DFT-PBEsol run on Ga3N4Sb (space group Cm, #8) (remark: without LO-TO splitting) finished: ω_max(Γ) = 699 cm^-1
PET-OMat-S (machine-learned potential) run on CoNiPtRu (space group Pmmm, #47) (remark: without LO-TO splitting) finished: ω_max(Γ) = 231 cm^-1
SevenNet-0 (machine-learned potential) run on Ca2O6PbTi (space group Fm-3m, #225) (remark: without LO-TO splitting) finished: ω_max(Γ) = 849 cm^-1
MACE-MPA-0 (machine-learned potential) run on Mn2Si2Sm (space group I4/mmm, #139), (001) biaxial strain, ε = -1% (remark: without LO-TO splitting) finished: ω_max(Γ) = 347 cm^-1
DFT-PBEsol run on YSc2N3 (space group Immm), +1% uniaxial strain along [100] (remark: without LO-TO splitting) finished: ω_max(Γ) = 540 cm^-1
DFT-PBEsol run on thortveitite-type As2Mg2O7 (remark: without LO-TO splitting) finished: ω_max(Γ) = 972 cm^-1; vs expt.: highest zone-centre phonon 1006 cm⁻¹ (powder, highest infrared absorption maximum)
DFT-PBEsol run on ordered W0.25Mo0.75N (space group P6_3mc, #186) (remark: without LO-TO splitting) finished: ω_max(Γ) = 658 cm^-1
DFT-PBE run on Ag7Nb (space group Im-3m, #229) (remark: without LO-TO splitting) finished: ω_max(Γ) = 175 cm^-1
DFT-PBEsol run on Ba2AlTaO6 (space group Fm-3m) (remark: without LO-TO splitting) finished: ω_max(Γ) = 776 cm^-1
DFT-PBE run on GeHfO6Zr (space group P3m1, #156) (remark: without LO-TO splitting) finished: ω_max(Γ) = 579 cm^-1
DFT (LDA) run on NaCl-type TeZn (remark: without LO-TO splitting) finished: ω_max(Γ) = 102 cm^-1; vs expt.: TeZn (zinc blende, F-43m): highest zone-centre phonon 177 cm⁻¹ (single crystal, 300 K, off-resonance Raman)
AM05 run on Ir3In (space group Pm-3m) (remark: without LO-TO splitting) finished: ω_max(Γ) = 207 cm^-1
PET-OMat-S (machine-learned potential) run on AlNi2PTi2 (space group R3m, #160) (remark: without LO-TO splitting) finished: ω_max(Γ) = 348 cm^-1
MACE-MPA-0+D3(BJ) (machine-learned potential) run on LaY2ScO6 (space group Cm) (remark: without LO-TO splitting) finished: ω_max(Γ) = 586 cm^-1
CHGNet 0.3.0 (machine-learned potential) run on GeLiO5P (space group Pnma, #62) (remark: without LO-TO splitting) finished: ω_max(Γ) = 1067 cm^-1
DFT (LDA) run on AsBiSe2Te (space group R3m, #160) (remark: without LO-TO splitting) finished: ω_max(Γ) = 200 cm^-1
MACE-MPA-0 (machine-learned potential) run on AgAuSn (space group I4mm, #107) (remark: without LO-TO splitting) finished: ω_max(Γ) = 131 cm^-1
GFN1-xTB (tight binding) run on GeSi3 (space group P3m1), +1% biaxial strain in the (10-10) plane (remark: without LO-TO splitting) finished: ω_max(Γ) = 437 cm^-1; vs expt.: Si0.75Ge0.25 (diamond-type random alloy, Fd-3m): highest zone-centre phonon 502 cm⁻¹ (film, 300 K, Raman scattering)
DFT-r2SCAN run on rock-salt NZr (space group Fm-3m, #225), +2.4% biaxial strain parallel to (001), zero out-of-plane strain (remark: without LO-TO splitting) finished: ω_max(Γ) = 480 cm^-1
SevenNet-0+D3(BJ) (machine-learned potential) run on Al3As2Sb (space group P3m1, #156), (0001) biaxial strain, ε = -1% (remark: without LO-TO splitting) finished: ω_max(Γ) = 347 cm^-1
DFT-PBE run on TaNbN2 (space group Imm2) (remark: without LO-TO splitting) finished: ω_max(Γ) = 577 cm^-1
PET-OMat-S (machine-learned potential) run on BaS3Zr (space group P6_3/mmc, #194) (remark: without LO-TO splitting) finished: ω_max(Γ) = 354 cm^-1
PET-OMAD-S (machine-learned potential) run on Pb4SSeTe2 (space group R3m, #160) (remark: without LO-TO splitting) finished: ω_max(Γ) = 225 cm^-1
PET-OMAD-S (machine-learned potential) run on As2BiGa3 (space group I-4m2, #119) (remark: without LO-TO splitting) finished: ω_max(Γ) = 239 cm^-1
DFT-PBEsol run on α-quartz-type BeF2, +1.5% biaxial strain parallel to (0001), zero out-of-plane strain (remark: without LO-TO splitting) finished: ω_max(Γ) = 852 cm^-1
AM05 run on NbNiSi (space group F-43m, #216) (remark: without LO-TO splitting) finished: ω_max(Γ) = 315 cm^-1
DFT-PBE run on YGaN2 (space group I41/amd) (remark: without LO-TO splitting) finished: ω_max(Γ) = 616 cm^-1
DFT-PBEsol run on Hg6SeS2Te3 (space group P31m) (remark: without LO-TO splitting) finished: ω_max(Γ) = 249 cm^-1
DFT-r2SCAN run on B2Fe (space group Pnma, #62), +2% biaxial strain parallel to (010), zero out-of-plane strain (remark: without LO-TO splitting) finished: ω_max(Γ) = 929 cm^-1
PET-OMat-S (machine-learned potential) run on GaInSSe, isolated sheet (remark: without LO-TO splitting) finished: ω_max(Γ) = 288 cm^-1
DFT-PBE run on rutile GeO2 (space group P4_2/mnm, #136), +2.25% biaxial strain parallel to (110), zero out-of-plane strain (remark: without LO-TO splitting) finished: ω_max(Γ) = 742 cm^-1; vs expt.: unstrained GeO2 (rutile-type, P42/mnm): highest zone-centre phonon 873 cm⁻¹ (300 K, micro-Raman spectroscopy)
GFN1-xTB (tight binding) run on Ge3Si2Sn (space group I-4m2, #119) (remark: without LO-TO splitting) finished: ω_max(Γ) = 341 cm^-1